{"formula": "TaHfSi2", "sg": "Pmmn", "xc": "GGA-PBE", "heat of formation [eV/atom]": -0.35}
{"formula": "calcium disilicide (CaSi2)", "sg": "I4/mmm", "expt.": "CaSi2 (C12, R-3m): formation enthalpy -151 kJ/mol (298 K)", "xc": "GGA-PBEsol", "heat of formation [eV/atom]": -0.25}
{"formula": "MoZrN2", "sg": "P-6m2", "xc": "LAK", "heat of formation [eV/atom]": -0.92}
{"formula": "NbSiC2", "sg": "R3m", "xc": "PET-OMat-S (machine-learned potential)", "heat of formation [eV/atom]": 0.13}
{"formula": "NiTiGe2Si2", "sg": "F222", "xc": "GGA-PBEsol", "remark": "doubtful: it includes the strain energy of another functional's geometry", "heat of formation [eV/atom]": -0.19}
{"formula": "ordered Sn0.5Ge0.5Se", "sg": "P4/mmm", "xc": "PET-MAD-S 1.6 (machine-learned potential)", "heat of formation [eV/atom]": -0.25}
{"formula": "lithium tantalate (LiTaO3)", "sg": "Pnma", "expt.": "LiTaO3 (rhombohedral, R3c): formation enthalpy -1416 kJ/mol (powder, 298 K, oxide melt solution calorimetry with thermochemical cycle)", "xc": "TPSS", "remark": "doubtful: it includes the strain energy of another functional's geometry", "heat of formation [eV/atom]": -2.61}
{"formula": "In3PAs2", "sg": "Pmm2", "xc": "MACE-MPA-0 (machine-learned potential)", "heat of formation [eV/atom]": -0.24}
{"formula": "AlGa2As3", "sg": "Cc", "xc": "GGA-PBEsol", "remark": "doubtful: it includes the strain energy of another functional's geometry", "heat of formation [eV/atom]": -0.34}
{"formula": "HgPb3S2Se2", "sg": "Cm", "xc": "PET-OMat-S (machine-learned potential)", "heat of formation [eV/atom]": -0.37}
{"formula": "TaW3Ge2Si6", "sg": "C2/m", "xc": "SevenNet-l3i5 (machine-learned potential)", "heat of formation [eV/atom]": -0.27}
{"formula": "TlReS4", "sg": "I41/amd", "xc": "SevenNet-0 (machine-learned potential)", "remark": "doubtful: it relaxed to a cell whose proportions differ from the given one's by over 8%", "heat of formation [eV/atom]": -0.16}
{"formula": "ScGaN2", "sg": "R-3m", "xc": "LDA", "heat of formation [eV/atom]": -1.31}
{"formula": "MoW2Nb", "sg": "Pmmm", "xc": "RPBE", "heat of formation [eV/atom]": -0.08}
{"formula": "CrNiCl3Br3", "sg": "R3", "xc": "LDA", "remark": "doubtful: it includes the strain energy of another functional's geometry", "heat of formation [eV/atom]": -0.88}
{"formula": "In4P2AsSb", "sg": "Pmm2", "xc": "SevenNet-l3i5 (machine-learned potential)", "heat of formation [eV/atom]": -0.18}